At the PET-OMat-S (machine-learned potential) level, VCoSi in F-43m shows a lowest optical phonon at the zone centre (negative if imaginary) of 295.3 cm⁻¹, a mean lattice thermal conductivity at 300 K of 44.61 W/(m K) and a mean lattice thermal conductivity at 300 K with a single isotope of each element of 45.12 W/(m K).
At the DFT-PBEsol level, Pd3Ca2Sb in R-3m shows a resistivity times mean free path, ρλ (in the basal plane) of 20.84 10⁻¹⁶ Ω m², a resistivity times mean free path, ρλ (along c) of 10.20 10⁻¹⁶ Ω m², a Poisson's ratio (Hill average) of 0.320, a longitudinal speed of sound in a polycrystal of 4.529 km/s, a transverse speed of sound in a polycrystal of 2.332 km/s and an elastic Debye temperature of 287.9 K.
At the DFT-r2SCAN level, HfIn2CdO6 in R3 (remark: without LO-TO splitting) shows a highest zone-center phonon frequency of 650 cm-1.
According to ωB97X, Sr4SbAs3H4 in Cm (remark: doubtful: it includes the strain energy of another functional's geometry) has an energy of mixing from SrAsH and SrSbH in the P21/m structure of 12.41 meV/atom.
At the r2SCAN+rVV10 level, V2RuNiSn2 in I-42d (remark: doubtful: the gap is so narrow that the bands may be inverted) shows a hole mass (harmonic mean over directions) of 0.562 m_e.
According to DFT (LDA), MgCa2BaO in P4/mmm has a density of states within about 0.2 eV of the Fermi level of 0.520 states/eV per atom.
According to mBEEF, Al4Rh2Pt in Cmmm has a formation energy of -1.14 eV/atom.
At the PET-OMAD-S (machine-learned potential) level, In4PTe3 in Pm-3m shows a formation energy of -0.16 eV/atom.
According to DFT-r2SCAN, HfZr2TiN2 in Amm2 has a volume of 15.0 Å³/atom.
At the DFT-PBEsol level, AlIn2ScN4 in R3m (+2% (0001) biaxial strain) shows a computed smallest direct gap of 1.609 eV.
At the HSE06+D3 level, TeSe2 in C2 (uniaxial strain ∥ [010]: +0.8%) shows a lattice constant a of 8.002 Å, a lattice constant b of 4.412 Å, a lattice constant c of 5.202 Å, a density of 5.165 g/cm³, a mean distance to the nearest neighbour of 2.440 Å and a shortest distance from Se to its first shell of neighbours of 2.380 Å.
At the rVV10 level, CdPb3SSe3 in Imm2 (+1% (001) biaxial strain) shows an energy relative to the unstrained cell of 2.137 meV/atom and a mean in-plane stress, positive in tension of 1.197 GPa.
According to SOGGA, chalcopyrite MgSiN2 in I-42d has a computed band gap of 3.28 eV. In experiments on MgSiN2 (wurtzite-type superstructure, orthorhombic, Pna21), the band gap is 5.6 eV (powder, X-ray absorption and emission spectroscopy).
According to DFT-HSE06, Cd3SnSeTe3 in R3m has a computed band gap of 0.00 eV.
At the rev-vdW-DF2 level, Ti2VPt in P4/mmm (on the lattice of Hf2VPt) shows a density of states within about 0.2 eV of the Fermi level of 1.200 states/eV per atom and a mean Fermi velocity of 2.953 10⁵ m/s.
At the r2SCAN+rVV10 level, GeSb2S2Te2 in R3m (+1.2% [11-20]/[0001] shear strain) shows an energy relative to the unstrained cell of 0.267 meV/atom and a shear stress of 0.260 GPa.
At the DFT-r2SCAN level, Ga5P2As2Sb in I-4m2 shows a computed smallest direct gap of 0.879 eV.
According to DFT-HSE06, BGa3Al4N8 in P3m1 has a computed band gap of 4.41 eV.
At the DFT-r2SCAN level, Ga2MnV in F-43m (remark: doubtful: a missing or small moment may come from starting with too little spin, or none) shows a lowest optical phonon at the zone centre (negative if imaginary) of 145.2 cm⁻¹.
At the DFT (LDA) level, Ag2BaSe2 in P-3m1 shows a computed band gap of 0.41 eV.
At the DFT-PBEsol level, CrB-type ZrSi (remark: without LO-TO splitting) shows a highest zone-center phonon frequency of 406 cm-1.
According to BEEF-vdW, Hf2TiS2Se4 in C2 has a computed smallest direct gap of 0.784 eV.
According to DFT-PBEsol, IrTi in Cmmm (+0.75% (001) biaxial strain) has a density of states within about 0.2 eV of the Fermi level of 0.777 states/eV per atom, a mean Fermi velocity of 3.674 10⁵ m/s, an energy relative to the unstrained cell of 2.285 meV/atom and a mean in-plane stress, positive in tension of 3.364 GPa.
At the MACE-MPA-0 (machine-learned potential) level, NiPt2Fe in P4/mmm (uniaxial strain ∥ [001]: -0.75%) shows a lowest optical phonon at the zone centre (negative if imaginary) of 106.6 cm⁻¹.
At the optB88-vdW level, ScNaH4 in Cmcm shows a formation energy of -0.26 eV/atom.
At the r2SCAN+D3(BJ) level, Zr2SSe2Te in Cm (-1.5% strain along [010], no Poisson relaxation) shows a lowest optical phonon at the zone centre (negative if imaginary) of 65.53 cm⁻¹.
At the DFT-r2SCAN level, Mg2Ca2AsSe2Cl in Imm2 shows a lattice constant a of 5.599 Å, a lattice constant b of 5.793 Å, a lattice constant c of 11.64 Å, a density of 3.492 g/cm³ and a mean distance to the nearest neighbour of 2.732 Å.
At the DFT-PBEsol level, Sc2LiCuO4 in R-3m (1 + 1 superlattice) shows a formation energy of -2.68 eV/atom.
According to TM, TaScN2 in P63/mmc has a volume of 10.8 Å³/atom.
At the DFT-HSE06 level, ZnMg4S2Te3 in R3m shows a mean electron effective mass of 0.21 m_e.
According to BLYP, ZnCoSr2O2Se2 in P3m1 (uniaxial strain ∥ [11-20]: -0.5%) (remark: not the ground state) has a net magnetic moment of 0.38 μB/atom.
According to DFT-HSE06, La2S3 in R-3c has a volume of 29.6 Å³/atom. When La2S3 (Pnma) is measured, the volume is 25.78 Å³/atom (diffraction).